monoclinic Ni2Mn3O8 (C2/m, no. 12) was studied in HSE06, on the structure from r2SCAN+U, of the electrons alone, at long wavelengths, where its HSE06 refractive index equals 2.486 and its birefringence Δn calculated with HSE06 equals 0.382.
orthorhombic InGaS3 (Cmc21, no. 36) was studied in HSE06, on the structure from r2SCAN+rVV10, of the electrons alone, at long wavelengths, where its HSE06 refractive index equals 2.389 and its birefringence Δn calculated with HSE06 equals 0.283.
Within HSE06, on the structure from r2SCAN+rVV10, of the electrons alone, at long wavelengths, rhombohedral Lu6WO12 (R-3, no. 148) is found to have a HSE06 refractive index of 2.019 and a birefringence Δn calculated with HSE06 of 0.046.
Within HSE06, on the structure from r2SCAN+U, of the electrons alone, at long wavelengths, alpha-NaFeO2 (R-3m) is found to have a HSE06 refractive index of 2.023 and a birefringence Δn calculated with HSE06 of 0.392.
monoclinic sodium trititanate (P21/m, no. 11) was studied in HSE06, on the structure from r2SCANh, of the electrons alone, at long wavelengths, where its HSE06 refractive index equals 1.956 and its birefringence Δn calculated with HSE06 equals 0.223.
Within HSE06, on the structure from r2SCANh, of the electrons alone, at long wavelengths, monoclinic Ca2YNbO6 (P21/c, no. 14) is found to have a HSE06 refractive index of 2.003 and a birefringence Δn calculated with HSE06 of 0.024.
monoclinic ZrNbO4 (C2/m, no. 12) was studied in HSE06, on the structure from r2SCANh, of the electrons alone, at long wavelengths, where its HSE06 refractive index equals 2.270 and its birefringence Δn calculated with HSE06 equals 0.418.
Within HSE06, on the structure from HSEsol, of the electrons alone, at long wavelengths, orthorhombic RbKSbF5 (Cmcm, no. 63) is found to have a HSE06 refractive index of 1.492 and a birefringence Δn calculated with HSE06 of 0.052.
Within HSE06, on the structure from r2SCANh, of the electrons alone, at long wavelengths, calcite-type gallium borate is found to have a HSE06 refractive index of 1.831 and a birefringence Δn calculated with HSE06 of 0.088.
Within HSE06, on the structure from r2SCAN+U, of the electrons alone, at long wavelengths, trigonal Al4V2O9 (P-3c1, no. 165) is found to have a HSE06 refractive index of 1.933 and a birefringence Δn calculated with HSE06 of 0.047.
Within HSE06, on the structure from r2SCAN+rVV10, of the electrons alone, at long wavelengths, orthorhombic La4O4Se3 (Amm2, no. 38) is found to have a HSE06 refractive index of 2.585 and a birefringence Δn calculated with HSE06 of 1.003.
Within HSE06, on the structure from r2SCANh, of the electrons alone, at long wavelengths, BiTaO4 (Pnna) is found to have a HSE06 refractive index of 2.232 and a birefringence Δn calculated with HSE06 of 0.054.
Within HSE06, on the structure from r2SCAN+U, of the electrons alone, at long wavelengths, trigonal DyCrTeO6 (P-31c, no. 163) is found to have a HSE06 refractive index of 1.952 and a birefringence Δn calculated with HSE06 of 0.152.
Within HSE06, on the structure from r2SCANh, of the electrons alone, at long wavelengths, Na7SbO6 (R3) is found to have a HSE06 refractive index of 1.658 and a birefringence Δn calculated with HSE06 of 0.012.
Within HSE06, on the structure from r2SCANh, of the electrons alone, at long wavelengths, Sm3AuO6 (P-1) is found to have a HSE06 refractive index of 2.096 and a birefringence Δn calculated with HSE06 of 0.268.
tavorite LiCr(PO4)F was studied in HSE06, on the structure from r2SCAN+rVV10, of the electrons alone, at long wavelengths, where its HSE06 refractive index equals 1.726 and its birefringence Δn calculated with HSE06 equals 0.097.
Within HSE06, on the structure from r2SCAN+U, of the electrons alone, at long wavelengths, rhombohedral BiMg2FeO6 (R3, no. 146) is found to have a HSE06 refractive index of 2.077 and a birefringence Δn calculated with HSE06 of 0.200.
zinc-blende indium phosphide was studied in HSE06, on the structure from B3LYP, of the electrons alone, at long wavelengths, where its HSE06 refractive index equals 3.087 and its birefringence Δn calculated with HSE06 equals 0.000. Experimentally, it has a refractive index of 3.37.
monoclinic SrSn3S4 (Pm, no. 6) was studied in HSE06, on the structure from r2SCAN, of the electrons alone, at long wavelengths, where its HSE06 refractive index equals 3.159 and its birefringence Δn calculated with HSE06 equals 0.286.
Within HSE06, on the structure from r2SCAN, of the electrons alone, at long wavelengths, Zn2Si3O8 (P4332) is found to have a HSE06 refractive index of 1.774 and a birefringence Δn calculated with HSE06 of 0.000.
Within HSE06, on the structure from r2SCAN+U, of the electrons alone, at long wavelengths, wolframite-type manganese tungstate is found to have a HSE06 refractive index of 2.171 and a birefringence Δn calculated with HSE06 of 0.144. In the lab, it shows a refractive index of 2.22 (huebnerite, at 589 nm) and a size of the birefringence of 0.13 (hübnerite, single crystal, at 589 nm).
cubic calcium gallium germanium garnet (Ia-3d, no. 230) was studied in HSE06, on the structure from r2SCANh, of the electrons alone, at long wavelengths, where its HSE06 refractive index equals 1.827 and its birefringence Δn calculated with HSE06 equals 0.000. Measurements on it find a refractive index of 1.814 (powder, at 589 nm, grain immersion).
orthorhombic Mg2HgS3 (Fdd2, no. 43) was studied in HSE06, on the structure from r2SCAN+rVV10, of the electrons alone, at long wavelengths, where its HSE06 refractive index equals 2.163 and its birefringence Δn calculated with HSE06 equals 0.009.
Within HSE06, on the structure from r2SCAN, of the electrons alone, at long wavelengths, trigonal CsK2Ho(PO4)2 (P-3m1, no. 164) is found to have a HSE06 refractive index of 1.617 and a birefringence Δn calculated with HSE06 of 0.017.